Calculated properties

PBE predicts that orthorhombic KNbO3 (+1% uniaxial deformation along [100]) has a volume of 13.5 Å³ per atom. Experiment gives unstrained KNbO3 (Amm2) a volume of 12.94 Å³/atom (diffraction). PBEsol gives TiMoN2 (space group No. 164) a volume of 9.6 Å³ per atom. vdW-DF-C09 predicts that beta′-ZnAg (space group Pm-3m) has a volume of 15.1 Å³ per atom. As measured, it has a volume of 15.72 Å³/atom (diffraction). PBEsol predicts that Li2SiO3 (space group No. 36) (-1.2% isotropic strain within the (001) plane) has a volume of 9.7 Å³ per atom. Experiment gives unstrained Li2SiO3 (Cmc21) a volume of 9.84 Å³/atom (diffraction). AM05 gives RuSi2 (space group No. 225) a volume of 14.9 Å³ per atom. MEAM (force field) gives MnFe2Co (space group No. 71) a volume of 11.6 Å³ per atom. rigid-ion Morse (force field) predicts that CoMgAl4O8 (space group No. 216) has a volume of 9.4 Å³ per atom. PBE predicts that ordered InSb0.5As0.5 (space group No. 122) has a volume of 32.9 Å³ per atom. WC gives PbSrHfNbO6 (space group No. 216) a volume of 13.6 Å³ per atom. PBE+U predicts that KNa4CoO4 (space group No. 31) has a volume of 15.0 Å³ per atom. SCAN gives AlB2-type HfB2 (space group P6/mmm) (+1.6% uniaxial strain along [0001]) a volume of 9.9 Å³ per atom. As measured, unstrained HfB2 (P6/mmm) has a volume of 9.90 Å³/atom (diffraction). PBE gives Ba3AsPO8 (space group R3m) (+3% uniaxial strain along [0001]) a volume of 16.0 Å³ per atom. PBEsol gives Mg2Zn3O5 (space group Imm2) (-1.5% uniaxial strain along [100]) a volume of 11.8 Å³ per atom. GFN1-xTB (tight binding) gives ordered Sn0.5Ge0.5 (space group No. 186) a volume of 28.3 Å³ per atom. PET-OMat-S (machine-learned potential) gives CaZrNi4Ge4 (space group No. 12) (-0.5% isotropic strain within the (100) plane) a volume of 15.6 Å³ per atom. PBE+D3 gives CaO (P = 9 GPa) (remark: doubtful) a volume of 12.9 Å³ per atom. Measurements on CaO (Fm-3m) at ambient pressure find a volume of 13.92 Å³/atom (298 K, diffraction). r2SCAN predicts that Ba3TaTi2O9 (space group No. 123) has a volume of 13.2 Å³ per atom. rigid-ion Morse (force field) predicts that ordered Sn0.5Si0.5O2 (space group No. 65) (+0.5% isotropic strain within the (001) plane) has a volume of 10.1 Å³ per atom. SevenNet-0 (machine-learned potential) predicts that Sr4Hf3O10 (space group No. 139) has a volume of 14.7 Å³ per atom. PBE gives CuZn3O4 (space group No. 156) a volume of 12.3 Å³ per atom. PET-MAD-S 1.6+D3(BJ) (machine-learned potential) predicts that ordered PbHf0.5Ti0.5O3 (space group No. 25) has a volume of 13.4 Å³ per atom. PBE predicts that CuIn2 (space group No. 38) (P = 0.5 GPa) has a volume of 22.8 Å³ per atom. SevenNet-0 (machine-learned potential) predicts that TlAlPAs (space group No. 156) has a volume of 26.2 Å³ per atom. PBE gives AuSn8Sb (space group No. 21) a volume of 28.3 Å³ per atom. PET-OMat-S (machine-learned potential) predicts that In3GaO6 (space group R3) (-1.5% biaxial strain in the (0001) plane) has a volume of 12.2 Å³ per atom. PBEsol predicts that ordered ZrGe0.5Si0.5O4 (space group No. 143) (+1.5% uniaxial deformation along [11-20]) has a volume of 24.1 Å³ per atom. r2SCAN+D4 gives B3 MgSe a volume of 25.9 Å³ per atom. PBE gives Ti2SiO (space group No. 65) a volume of 14.2 Å³ per atom. PET-OMat-S (machine-learned potential) predicts that PbSi2N4 (space group P21/m) has a volume of 13.2 Å³ per atom. r2SCAN predicts that AuTlTe2 (space group No. 119) (-2.25% isotropic strain within the (001) plane) has a volume of 29.9 Å³ per atom. PET-OMat-S (machine-learned potential) predicts that PtNi5 (space group No. 47) (-1% uniaxial deformation along [001]) has a volume of 11.7 Å³ per atom. PET-OMAD-S (machine-learned potential) gives Li8S3O (space group No. 221) (+0.75% isotropic strain within the (001) plane) a volume of 13.3 Å³ per atom.